DFT results

[SCAN] stannite-type CZTSe: volume = 22.9 Å^3/atom; vs experiment: volume 22.93 Å³/atom (diffraction)
[r²SCAN0] cubic nickel oxide: volume = 9.0 Å^3/atom; vs experiment: volume 9.12 Å³/atom (diffraction)
[optB88-vdW] rutile tin dioxide [P42/mnm, no. 136]: volume = 12.4 Å^3/atom; vs experiment: volume 11.91 Å³/atom (diffraction)
[r²SCAN] antifluorite lithium selenide: volume = 17.9 Å^3/atom; vs experiment: volume 18.05 Å³/atom (diffraction)
[vdW-DF-cx] orthorhombic antimony selenide [Pnma, no. 62]: volume = 26.7 Å^3/atom; vs experiment: volume 27.09 Å³/atom (diffraction)
[r²SCAN+rVV10] orthorhombic BaMgF4 (barium magnesium fluoride) [Cmc21, no. 36]: volume = 14.2 Å^3/atom; vs experiment: volume 14.47 Å³/atom (150 K, diffraction)
[vdW-DF2] orthorhombic CrOCl (chromium(III) oxychloride) [Pmmn, no. 59]: volume = 17.0 Å^3/atom
[rVV10] MoSi2-type OsAl2: volume = 14.3 Å^3/atom
[PBE0] Sr-åkermanite (strontium magnesium disilicate): volume = 13.9 Å^3/atom; vs experiment: volume 13.81 Å³/atom (293 K, diffraction)
[HSE] tetragonal EuPd2Si2 [I4/mmm, no. 139]: volume = 18.1 Å^3/atom
[GGA-PBE] C15 ZrV2 [Fd-3m, no. 227]: volume = 16.6 Å^3/atom; vs experiment: volume 17.15 Å³/atom (diffraction)
[PBE+D3] cubic HfRh [Pm-3m, no. 221]: volume = 17.0 Å^3/atom; vs experiment: volume 16.80 Å³/atom (diffraction)
[HSEsol] monoclinic B4C (boron carbide) [Cm, no. 8]: volume = 7.1 Å^3/atom
[HSE] orthorhombic RbPSe6 [Pca21, no. 29]: volume = 31.8 Å^3/atom; vs experiment: volume 28.92 Å³/atom (293 K, diffraction)
[vdW-DF-cx] monoclinic thallium gallium diselenide (remark: it relaxed far from the starting structure): volume = 27.3 Å^3/atom; vs experiment: volume 28.00 Å³/atom (diffraction)
[PBE0] TaCl5 [C2/m]: volume = 35.5 Å^3/atom; vs experiment: volume 26.38 Å³/atom (193 K, diffraction)
[HSE06+D3] chalcopyrite CdGeAs2 [I-42d]: volume = 24.2 Å^3/atom
[RPBE] chalcopyrite silver aluminum sulfide: volume = 22.5 Å^3/atom; vs experiment: volume 20.80 Å³/atom (diffraction)
[HSE06+D3] orthorhombic HgSO4 (mercuric sulfate) [Pmn21, no. 31]: volume = 12.6 Å^3/atom; vs experiment: volume 12.65 Å³/atom (diffraction)
[SCAN] NaI [Fm-3m]: volume = 33.3 Å^3/atom; vs experiment: volume 33.90 Å³/atom (diffraction)
[vdW-DF3-opt2] orthorhombic In4Te3 (tetraindium tritelluride) [Pnnm, no. 58]: volume = 32.3 Å^3/atom; vs experiment: volume 31.62 Å³/atom (diffraction)
[vdW-DF-cx] cubic YbTe (ytterbium telluride) [Fm-3m, no. 225]: volume = 29.6 Å^3/atom; vs experiment: volume 32.25 Å³/atom (diffraction)
[PBE+U] chalcopyrite manganese germanium diarsenide: volume = 25.0 Å^3/atom
[PBE+D3] NiAs-type AuSn: volume = 22.9 Å^3/atom; vs experiment: volume 22.35 Å³/atom (diffraction)
[r²SCAN+rVV10] orthorhombic Ba4Ru3O10 [Cmce, no. 64]: volume = 14.6 Å^3/atom
[PET-OMATPES (a learned potential that was trained on r²SCAN), at its own relaxed structure and not DFT's] rock-salt CoO [Fm-3m]: volume = 9.3 Å^3/atom; vs experiment: volume 9.65 Å³/atom (diffraction)
[PBE0] tetragonal Cs2Ag2TiS4 [P42/mcm, no. 132]: volume = 28.6 Å^3/atom; vs experiment: volume 27.35 Å³/atom (153 K, diffraction)
[vdW-DF-cx] antiferroelectric orthorhombic lead hafnate: volume = 13.9 Å^3/atom; vs experiment: volume 14.12 Å³/atom (diffraction)
[SCAN] monoclinic GaCl3 (gallium trichloride) [C2/m, no. 12]: volume = 30.0 Å^3/atom; vs experiment: volume 29.31 Å³/atom (diffraction)
[r²SCAN+rVV10] Co3S4 [Fd-3m]: volume = 14.9 Å^3/atom; vs experiment: volume 14.91 Å³/atom (diffraction)
[OFR2] spinel Yb2CdS4: volume = 24.0 Å^3/atom; vs experiment: volume 24.24 Å³/atom (diffraction)
[HSE] orthorhombic BaGd2CuO5 (Gd211) [Pnma, no. 62]: volume = 14.1 Å^3/atom; vs experiment: volume 14.16 Å³/atom (diffraction)